First-principles data

Y$_3$Al [Pm$\bar{3}$m] by HSE12s -> density of states within about 0.2 eV of the Fermi energy 1.043 states/eV per atom, ⟨v$_F$⟩ 3.586 10⁵ m/s
Ba$_2$SrAg [Pnma], (100) surface, 8.5 Å thin film by HSE06 -> WF 2.2 eV
cadmium silicon arsenide [P$\bar{4}$m2], substitutional aluminum impurity at the silicon site, on 1 of 8 sublattice sites by r2SCAN+D4 -> ΔE$_{sub}$ -1.0 eV
Rb$_5$AuO$_2$Te [P4/mmm] by GW (G₀W₀@r2SCAN) -> 50th-percentile optical transition energy 7.119 eV
CaCu2O4 [Pmna], S substituting for O (site 1 of 2), 12.5% S by PBEsol -> calculated largest eigenvalue gap in the neighborhood of the Fermi level 0.603 eV, calculated E$_{gap}$ (HOMO-LUMO) 0.603 eV
Cd$_7$ZnTe$_8$ [P3m1], neutral missing tellurium atom (site 1 of 8), 48-atom supercell by PBE0 -> calculated largest eigenvalue gap in the neighborhood of the Fermi level 2.064 eV, calculated E$_{gap}$ (HOMO-LUMO) 2.064 eV
RhAuCu$_4$ [F$\bar{4}$3m], neutral missing gold atom, 24-atom supercell by HLE17 -> density of states within about 0.4 eV of the Fermi energy 0.359 states/eV per atom
Ta$_4$AuC$_2$As [P$\bar{6}$m2] by rev-vdW-DF2 -> density of states within about 0.4 eV of the Fermi energy 0.369 states/eV per atom
SrMg$_5$In$_2$ [Immm], substitutional tin impurity at the indium site, on 1 of 6 sublattice sites by r2SCAN -> density of states within about 0.4 eV of the Fermi energy 0.344 states/eV per atom
aluminum antimonide, substitutional chlorine impurity at the antimony site, on 1 of 16 sublattice sites by HSE06 -> ΔE$_{sub}$ 2.0 eV
NbCu$_2$ [I4/mmm] by PBEsol -> K$_0$ 175 GPa
BN [F-43m] by MACE-MPA-0+D3(BJ) (machine-learned potential) -> average volume per atom 6 Å3/atom; vs measured: volume 5.91 Å³/atom (diffraction)